Simulation summary

Within hybrid DFT (HSE06), InGa6Sb7 (R3m) is found to have a computed smallest direct gap of 0.436 eV.

Within hybrid DFT (HSE06), InAlSb2 (R3m) (+1% biaxial strain in the (0001) plane) is found to have a computed smallest direct gap of 0.906 eV.

CuNCO (P21/m) was studied in HSE06+D3, where its computed smallest direct gap equals 4.570 eV and its hole effective mass (harmonic mean over directions) equals 1.680 mₑ.

Within hybrid DFT (HSE06), ordered Cu2ZnSn0.5Ge0.5Se4 (C2, no. 5) (at 1.5 GPa) is found to have a computed smallest direct gap of 1.075 eV.

SnZrPb2O6 (Pmm2, no. 25) (biaxial ε_∥ = +2%, (001) plane) was studied in TASK, where its computed smallest direct gap equals 4.100 eV.

HfSn2GeO6 (R3, no. 146) (lattice parameters set to Sn2HfSiO6 values) was studied in hybrid DFT (HSE06), where its computed smallest direct gap equals 3.701 eV.

BaSCl (C2/m) was studied in sX-LDA, where its computed smallest direct gap equals 2.943 eV.

K2SF2Cl4 (I4/mmm, no. 139) (lattice parameters set to K2SeF2Cl4 values) was studied in DFT (PBEsol), where its computed smallest direct gap equals 2.296 eV.

Within HSE12s, ordered Mg2Si0.5Ge0.5O4 (F-43m, no. 216) is found to have a computed smallest direct gap of 6.420 eV.

Al4SiC4 (P63mc, no. 186) was studied in hybrid DFT (HSE06), where its computed smallest direct gap equals 2.712 eV and its hole effective mass (harmonic mean over directions) equals 1.013 mₑ. As measured, it has a smallest direct gap of 3.2 eV (hexagonal wurtzite-type Al4SiC4, phase modulated spectroscopic ellipsometry).

Within GW (G₀W₀@r2SCAN), LiGaCl4 (I-4) is found to have a computed smallest direct gap of 8.033 eV.

Within HSE06+D3, C7H16F3NO3S (P-1, no. 2) (at 0.5 GPa) is found to have a computed smallest direct gap of 8.101 eV.

Within hybrid DFT (HSE06), KPH (P1, no. 1) (uniaxial strain ε = +3% along [100]) is found to have a computed smallest direct gap of 2.953 eV and a hole effective mass (harmonic mean over directions) of 2.114 mₑ.

Within DD-RSH-CAM, H-type La2Si2O7 (P-1, no. 2) (uniaxial strain ε = +0.75% along [010]) is found to have a computed smallest direct gap of 8.585 eV.

ordered AlP0.2Sb0.8 (I-4, no. 82) (at 1.5 GPa) was studied in SCAN, where its computed smallest direct gap equals 1.733 eV.

Within RS-DDH, Sc2Ba2O5 (C2/m, no. 12) is found to have a computed smallest direct gap of 6.058 eV and a median energy of optical transitions of 10.45 eV.

ordered Hf0.8Zr0.2SSe (P3m1, no. 156) was studied in r2SCANh, where its computed smallest direct gap equals 1.798 eV.

IrSc3O6 (R-3, no. 148) (biaxial ε_∥ = +0.5%, (0001) plane) was studied in hybrid DFT (HSE06), where its computed smallest direct gap equals 3.855 eV.

Within DFT (PBEsol), PtGeO (Pca21, no. 29) is found to have a computed smallest direct gap of 1.353 eV.

MnSe (P-3m1, no. 164) (biaxial ε_∥ = +1%, (0001) plane) was studied in hybrid DFT (HSE06), where its computed smallest direct gap equals 2.749 eV, its largest single-site spin moment (m_max) equals 4.430 Bohr magnetons and its median energy of optical transitions equals 6.325 eV. When MnSe (F-43m) is measured, the band gap is 3.4 eV (film).

ordered Mg0.25Cd0.75O (Pmmm, no. 47) (biaxial ε_∥ = +3%, (001) plane) was studied in hybrid DFT (HSE06), where its computed smallest direct gap equals 1.218 eV and its average in-plane stress (σ_xx + σ_yy)/2 (tensile > 0) equals 6.809 GPa.

Within HSE06+D3(BJ), C12H16CdN2S8 (C2/m, no. 12) (biaxial ε_∥ = +1.6%, (010) plane) is found to have a computed smallest direct gap of 2.395 eV.

C9H5N (P-1, no. 2) (biaxial ε_∥ = -1.5%, (001) plane) was studied in DFT (LDA), where its computed smallest direct gap equals 2.859 eV.

Bi2S3O10 (C2/c) (on the lattice of Bi2Se3O10) was studied in hybrid DFT (HSE06), where its computed smallest direct gap equals 4.928 eV.

BaAg2GeS3Se (P21) was studied in hybrid DFT (HSE06), where its computed smallest direct gap equals 1.588 eV.

In2SSe2 (R3m) was studied in evGW@r2SCAN, where its computed smallest direct gap equals 1.264 eV.

Within HSE12, ordered MgS0.2Se0.8 (Immm, no. 71) is found to have a computed smallest direct gap of 2.975 eV and a hole effective mass (harmonic mean over directions) of 0.553 mₑ.

Within SCAN, Pb6Sr2RaAs6 (P-31m, no. 162) is found to have a computed smallest direct gap of 0.547 eV.

Within rSCAN, Bi2AuCuBa4 (P4/mmm, no. 123) is found to have a computed smallest direct gap of 0.865 eV.

Within r2SCAN+D3(BJ), CH3N3O2Se (P-1, no. 2) (at 8 GPa) is found to have a computed smallest direct gap of 3.881 eV.

Within DFT (r2SCAN), Pb4ZnS2Se3 (I-4m2, no. 119) is found to have a computed smallest direct gap of 0.800 eV.

anatase (TiO2) (biaxial ε_∥ = -3%, (001) plane) was studied in GFN1-xTB (tight binding), where its computed smallest direct gap equals 1.889 eV. Measurements on unstrained TiO2 (anatase, I41/amd) find a smallest direct gap of 3.98 eV (experiment quoted from earlier work).